DFT results

1. ErBi₂O₄Cl (space group No. 123): r²SCAN+rVV10 average volume per atom 16.2 Å^3/atom [expt.: volume 16.37 Å³/atom (diffraction)]
2. Na₂Li₂PbO₄ (space group No. 5): DFT (r2SCAN) ρ 5.51 g/cm^3, decomposition energy ΔE_d (compound minus competing phases) 34 meV atom⁻¹, energy of cohesion 3.78 eV/atom
3. Ho₆Rh₂Au (space group No. 174): DFT (r2SCAN) (remark: 4f moments left out) net spin moment 0.00 μ_B/atom
4. ZrWZn (space group No. 74): DFT (PBE) ρ 10.64 g/cm^3, decomposition energy ΔE_d (compound minus competing phases) 165 meV atom⁻¹, energy of cohesion 5.29 eV/atom, total density of states (TDOS) at E_F 0.87 per eV per atom
5. Ba₆Cr₅SiO₁₆ (space group No. 146): hybrid DFT (HSE06) calculated E_g^dir 2.92 eV, ρ 5.62 g/cm^3
6. RbVO2F (space group Pmm2): r²SCAN+rVV10 net spin moment 0.00 μ_B/atom
7. TlH₂PO₄ (space group No. 1): optB86b-vdW average volume per atom 13.5 Å^3/atom [expt.: TlH2PO4 (P21/c): volume 13.37 Å³/atom (300 K, diffraction)]
8. spinel Co2TiO4 (space group Fd-3m): r²SCAN+U largest atomic magnetic moment 2.61 μ_B, spontaneous magnetization 0.93 T, ferromagnetic stabilization energy relative to the lowest competing magnetic order 6 meV per magnetic atom [expt.: Co2TiO4 (alloy, Fd-3m): ordered moment 2.11 μB (for Co, 1.6 K, neutron powder diffraction)]
9. CrV3O4 (space group Fmm2): r²SCAN+rVV10 (remark: the magnetic order is undecided) largest atomic magnetic moment 2.98 μ_B, spontaneous magnetization 0.00 T, ferromagnetic stabilization energy relative to the lowest competing magnetic order -381 meV per magnetic atom
10. γ-MnO(OH) (space group P21/c): DFT (r2SCAN) largest atomic magnetic moment 3.21 μ_B, spontaneous magnetization 0.00 T, ferromagnetic stabilization energy relative to the lowest competing magnetic order -69 meV per magnetic atom
11. Cs₂Se₂ (space group No. 55): r²SCAN+rVV10 average volume per atom 37.0 Å^3/atom
12. Li₂RhB (space group No. 194): DFT (r2SCAN) ΔH_f -0.22 eV/atom